Calculated properties

* Al$_{2}$GaAg$_{2}$ (space group P-3m1, trigonal): DFT-r2SCAN average net Bader charge per Ag atom -0.39 e, average net Bader charge per Ga atom 0.09 e, average net Bader charge per Al atom 0.35 e
* RhAuF$_{5}$ (space group C2/c, monoclinic): DFT-r2SCAN mean Bader basin volume V$_{Bader}$ of Au 20.6 Å^3, mean Bader basin volume V$_{Bader}$ of Rh 12.0 Å^3, mean Bader basin volume V$_{Bader}$ of F 13.6 Å^3
* PbCl2-type BaBrCl (space group Pnma): r²SCAN+rVV10 K/G 2.99, longitudinal wave velocity 2.69 km/s, shear sound velocity 1.29 km/s, average sound velocity 1.45 km/s, Θ$_{D}$ 136 K, minimum lattice contribution to the thermal conductivity 0.29 W m-1 K-1
* Cu3VTe3S (space group R3m): DFT-HSE06 theoretical band gap 1.05 eV
* CdTl$_{2}$Br$_{8}$ (space group C2/m, monoclinic): r²SCAN+rVV10 mean Bader basin volume V$_{Bader}$ of Tl 23.9 Å^3, mean Bader basin volume V$_{Bader}$ of Cd 17.1 Å^3, mean Bader basin volume V$_{Bader}$ of Br 37.5 Å^3
* YNi2Si (space group Pnma): DFT-r2SCAN V$_{zz}$ at the Y nucleus 6.15 ×10²¹ V/m², EFG asymmetry parameter η at the Y site 0.40, V$_{zz}$ at the Ni nucleus -2.32 ×10²¹ V/m², EFG asymmetry parameter η at the Ni site 0.51, magnitude of e²qQ/h at the Ni site 9.08 MHz, position of the highest-frequency peak in the nickel NQR spectrum 4.74 MHz
* GaInZnSc (space group Pmmm, orthorhombic): DFT-r2SCAN real part of the relative permittivity at 633 nm -10, absorptive part ε$_{2}$ of the complex permittivity for 633 nm light 38
* Al$_{9}$Cu$_{2}$Sr$_{3}$ (space group Immm, orthorhombic): DFT-r2SCAN modulus of rigidity 43.2 GPa, tensile modulus 104 GPa, Poisson ratio (ν) 0.21, crystal density 3.61 g/cm3, bulk modulus under hydrostatic loading 58.2 GPa, universal anisotropy index A^U 0.44
* Bi$_{2}$S$_{3}$ (space group C2/m, monoclinic): r²SCAN+rVV10 bulk modulus 53 GPa [experiment: Bi2S3 (Pnma): bulk modulus 36.6 GPa (pressure-volume equation of state)]
* NpYLi$_{2}$O$_{6}$ (space group R-3, rhombohedral): DFT-r2SCAN theoretical lowest direct bandgap 1.44 eV, theoretical band gap including spin-orbit coupling 1.15 eV
* TaW5 (space group C2/m): DFT-r2SCAN modulus of rigidity 143 GPa, tensile modulus 370 GPa, Poisson ratio (ν) 0.29, crystal density 18.8 g/cm3, bulk modulus under hydrostatic loading 300 GPa, universal anisotropy index A^U 0.04
* Ag2ZnBr4 (space group I-42m): r²SCAN+rVV10 ab-plane hole mass 1.6 mₑ, m$_{h}$* (∥ c) 1.7 mₑ